Crystal; Symmetry; Theory; Remark; Result; lab value
fluorite-type lutetium dihydride; -; r2SCAN meta-GGA; -; volume 10.4 Å^3/atom; volume = 10.62 Å³/atom (diffraction)
YCu2; Imma; r2SCAN+rVV10; -; "a-axis length 4.252 Å; lattice parameter b 6.804 Å; lattice constant c 7.217 Å"; a = 4.308, b = 6.891, c = 7.303 Å (diffraction, on the paper's own axes)
A15 Ti3Ir; -; vdW-DF-cx; -; net spin moment 0.00 μB per atom; -
thallium lead triiodide (TlPbI3); Cmcm; HSE06 hybrid DFT; -; calculated energy band gap 2.82 eV; band gap = 2.3 eV
monoclinic gallium sesquisulfide; -; r2SCAN, harmonic; without LO-TO splitting; highest phonon wavenumber at q = 0 (without LO–TO splitting) 405 cm-1; highest zone-centre phonon = 407 cm⁻¹ (powder, Raman scattering)
γ-trisilicon tetranitride; Fd-3m; revPBE; -; enthalpy of formation -0.75 eV per atom; formation enthalpy = -776 kJ/mol (powder, oxide melt drop solution calorimetry)
clausthalite (lead(II) selenide); -; optB86b-vdW; -; enthalpy of formation -0.56 eV per atom; formation enthalpy = -25.1 kcal/mol (298 K, hot-zone calorimetry)
wurtzite zinc(II) sulfide; P63mc; r2SCAN meta-GGA; -; "a-axis length 3.807 Å; lattice constant c 6.244 Å"; a = 3.84, c = 6.28 Å (wurtzite)
chromium germanium carbide MAX phase; P63/mmc; r2SCAN+D3; in its own antiferromagnetic order; net spin moment 0.00 μB per atom; -
orthorhombic diruthenium trisilicide; -; PBE+D3; -; volume 13.5 Å^3/atom; volume = 13.45 Å³/atom (diffraction)
EuMnO3; Pnma; r2SCAN0, Reuss's bound, as under hydrostatic pressure; -; bulk modulus B_0 166 GPa; bulk modulus = 185 GPa (orthorhombic, 298 K, Birch-Murnaghan fit, K0' free, high-pressure synchrotron XRD)
A15 trimolybdenum silicide; -; r2SCANh; -; enthalpy of formation -0.34 eV per atom; formation enthalpy = -116.5 kJ/mol, or -0.3019 eV/atom (cubic)
hcp yttrium; -; r2SCAN+D4; -; "longitudinal acoustic velocity (v_L) 4.26 km s⁻¹; speed of sound (shear) 2.55 km s⁻¹; T_D 261 K"; longitudinal speed of sound = 4.3 km/s, transverse speed of sound = 2420 m/s (α), Debye temperature = 214 K (298 K, calorimetric)
zinc hexathiohypodiphosphate (Zn2P2S6); C2/m; MS2; -; "a-axis length 5.952 Å; lattice parameter b 10.314 Å; lattice constant c 7.148 Å; β 106.01 °"; a = 5.98, b = 10.347, c = 6.806 Å (295 K, powder XRD, on the paper's own axes)
Heusler Co2FeGe; -; BLYP; -; net spin moment 1.41 μB per atom; saturation moment per atom = 1.385 μB (full-Heusler)
CaBi2; Cmcm; r2SCAN+D3; -; "longitudinal acoustic velocity (v_L) 2.89 km s⁻¹; speed of sound (shear) 1.55 km s⁻¹; T_D 164 K"; Debye temperature = 157 K (orthorhombic ZrSi2 type, single crystal, calorimetric, low-temperature specific heat in 500 Oe)
ZrSnS3; Pnma; DFT (PBEsol); without LO-TO splitting; highest phonon wavenumber at q = 0 (without LO–TO splitting) 331 cm-1; highest zone-centre phonon = 331.5 cm⁻¹ (single crystal, 5 K, Raman)
orthorhombic dibarium silicate; Pnma; PET-OMATPES (a learned potential that was trained on r2SCAN), at its own relaxed structure and not DFT's; -; enthalpy of formation -3.29 eV per atom; formation enthalpy = -2284.9 kJ/mol (298 K)
Na3Li(SO4)2·6H2O; R3c; B3LYP; -; calculated energy band gap 7.11 eV; -
cubic Laves phase YRh2; -; r2SCAN+D3; -; volume 17.3 Å^3/atom; volume = 17.49 Å³/atom (diffraction)
chrysoberyl (beryllium aluminum oxide); -; r2SCAN+D3; -; volume 8.1 Å^3/atom; volume = 8.12 Å³/atom (298 K, diffraction)
B2 cobalt monoaluminide; Pm-3m; r2SCAN+D3; -; volume 11.2 Å^3/atom; -
perovskite YbFO; -; BLYP; -; "a-axis length 5.863 Å; lattice parameter b 7.428 Å; lattice constant c 5.302 Å"; a = 5.557, b = 7.57, c = 5.231 Å (powder XRD, on the paper's own axes)
FeTe2O5Br; P21/c; DFT (PBE); in its own antiferromagnetic order; net spin moment 0.00 μB per atom; -
Rb3Sb2Br9; P-3m1; DFT (PBE); -; volume 39.2 Å^3/atom; volume = 37.89 Å³/atom (diffraction)
mercury dichloride (HgCl2); Pnma; r2SCAN meta-GGA; -; "a-axis length 12.877 Å; lattice parameter b 6.041 Å; lattice constant c 4.350 Å"; a = 12.776, b = 5.986, c = 4.333 Å (on the paper's own axes)
colquiriite-type lithium strontium aluminum fluoride; -; LAK; -; "a-axis length 5.058 Å; lattice constant c 10.306 Å"; a = 5.07, c = 10.19 Å (single crystal)
chromium aluminium carbide MAX phase; P63/mmc; r2SCAN+rVV10; in its own antiferromagnetic order; net spin moment 0.00 μB per atom; -
ytterbium monophosphide (YbP); Fm-3m; AM05; -; enthalpy of formation -1.21 eV per atom; -
EuWO4; I41/a; r2SCAN meta-GGA; -; enthalpy of formation -2.86 eV per atom; -
Mn2ZnAs2; P-3m1; PBE0; -; volume 20.4 Å^3/atom; volume = 19.13 Å³/atom (diffraction)
beryllonite (sodium beryllium phosphate); -; BLYP; of the electrons alone, at long wavelengths; "optical refractive index 1.57; birefringence Δn 0.00998"; refractive index = 1.558 (beryllonite, at 589 nm, monoclinic mineral), size of the birefringence = 0.009 (beryllonite, single crystal, at 589 nm)